Calculated properties

MACE-MPA-0 (machine-learned potential) predicts that CrRh (space group P4/mmm, No. 123) has an elastic tensor component C44 of 151.5 GPa, a Poisson's ratio (Voigt–Reuss–Hill average) of 0.223, a longitudinal sound velocity vl (polycrystalline) of 6.031 km/s, an aggregate shear-wave velocity VS of 3.603 km/s and a Debye temperature (elastic) of 501.2 K.
HSE predicts that a (001) slab of MnAl2Ge (space group Cmcm, No. 63) (3.9 Å film) has a N(E) within ~0.2 eV of EF of 0.412 states/eV per atom, a DOS spin polarization near EF of -1.46 % and a maximum atom-resolved spin moment of 2.908 μ_B.
HSE predicts that a (110) slab of Zr2RuPd (space group P4/mmm, No. 123) (4.6 Å film) (remark: doubtful: it includes the strain energy of another functional's geometry) has a surface formation energy of 1.52 J/m2.
WC predicts that a (100) slab of ordered Sb2Se0.5Te2.5 (space group Imm2, No. 44) (6.5 Å film) has an E_vac − EF of 4.60 eV.
HSE gives SrAgTeF (space group P4/nmm, No. 129) a unit cell dimension a of 4.349 angstrom, a crystallographic density Dx of 6.190 g/cc, an avg. NN distance rNN of 2.718 angstrom and a mean nearest-neighbour (NN) distance of silver for a coordination number of 8 of 2.985 angstrom. Experimentally, it has a = 4.34 Å.
r²SCAN gives C substituting for O in antiperovskite Ca3SnO (space group Pm-3m) (1 in 8) a substitution energy E_sub of 7.62 eV.
HSE gives a (10-10) slab of SrCu3Si2 (space group P63/mmc, No. 194) (3.5 Å film) a N(E) within ~0.2 eV of EF of 0.194 states/eV per atom.
r²SCAN predicts that the neutral N(i) defect in Zr3IrRh2Zn3 (space group P31m, No. 157) (27-atom cell) has a largest displacement of a host atom of 0.395 angstrom.
N12 predicts that a (11-20) slab of BaCuSb (space group P63/mmc, No. 194) (4.5 Å film) (remark: doubtful: it includes the strain energy of another functional's geometry) has a surface formation energy of 0.54 J/m2.
HSE predicts that the (001) surface of MnP-type FeAs (space group Pnma) (8.9 Å film) (remark: not the ground state; doubtful) has an E_vac − EF of 4.81 eV.
r²SCAN gives the neutral V(Fe) defect in ZrFe (space group Pm-3m, No. 221) (32-atom cell) a N(E) within ~0.4 eV of EF of 0.895 states/eV per atom, a DOS spin polarization near EF of -32.86 % and a maximum atom-resolved spin moment of 1.765 μ_B.
GGA-PBEsol gives the Sb(Te) defect (next to 3 Ca and 3 Sr) in SrCa2Te3 (space group P-3m1, No. 164) (1 in 12) (remark: doubtful: the moment doesn't fit the electron count, so bands are partly filled on this k-mesh) a total magnetic moment per cell of 0.667 μ_B and a maximum atom-resolved spin moment of 0.285 μ_B.
GGA-PBEsol gives the neutral Sb(As) defect in ordered InAs0.25Sb0.75 (space group P-1, No. 2) (32-atom cell) a mean outward displacement of first-shell atoms from the defect site of 0.147 angstrom and a largest displacement of a host atom of 0.161 angstrom.
optB86b-vdW gives Mn substituting for Ni (next to 1 Ge, 3 Ni, 6 Ru and 4 Si) in Ru2Ni5Ge2Si2 (space group P3m1) (1 in 15) a N(E) within ~0.4 eV of EF of 0.616 states/eV per atom, a DOS spin polarization near EF of -8.59 %, a total magnetic moment per cell of 3.56 μ_B and a maximum atom-resolved spin moment of 2.698 μ_B.
LDA predicts that the (010) surface of InAlBSb3 (space group Cm) (8.3 Å film) has a conduction band minimum below the vacuum level of 4.47 eV.
GFN1-xTB (tight binding) gives 3R-NbSe2 (remark: doubtful: it relaxed to a cell whose proportions differ from the given one's by over 8%) a N(E) within ~0.4 eV of EF of 1.119 states/eV per atom.
PBEsol+DMFT predicts that ZrTi3Fe2As3 (space group Amm2, No. 38) has a computed energy gap of 0.00 eV.
rVV10 gives the Ta(Mo) defect (site 2 of 3) in WMo3S2Se6 (space group Pm, No. 6) (1 in 6) a substitution energy E_sub of -0.22 eV.
GGA-PBEsol predicts that the neutral O(i) defect in ScBiSe (space group P4/nmm, No. 129) (24-atom cell) has a N(E) within ~0.4 eV of EF of 0.369 states/eV per atom.
r²SCAN predicts that a (110) slab of TaW2Mo (space group P4mm, No. 99) (9.0 Å film) has an E_vac − EF of 4.71 eV.
HSE12s predicts that the neutral Sb(As) defect in In3As2Sb (space group P-3m1, No. 164) (24-atom cell) has a N(E) within ~0.4 eV of EF of 0.423 states/eV per atom.
N12 gives the H(O) defect (2-fold site) in MgV2O6 (space group C2/m, No. 12) (1 in 36) (remark: doubtful: this method may have relaxed the cell to another structure than the given one) a computed largest gap near EF of 2.163 eV and a computed highest occupied to lowest unoccupied eigenvalue gap of 0.248 eV.
BEEF-vdW gives the neutral V(F) defect (site 3 of 3) in AgSnF6 (space group P-1, No. 2) (32-atom cell) a N(E) within ~0.4 eV of EF of 0.462 states/eV per atom.
HSE gives a (10-10) slab of Ca3PdIn3Sn2 (space group P-62m, No. 189) (13.1 Å film) (remark: doubtful) a N(E) within ~0.2 eV of EF of 0.411 states/eV per atom.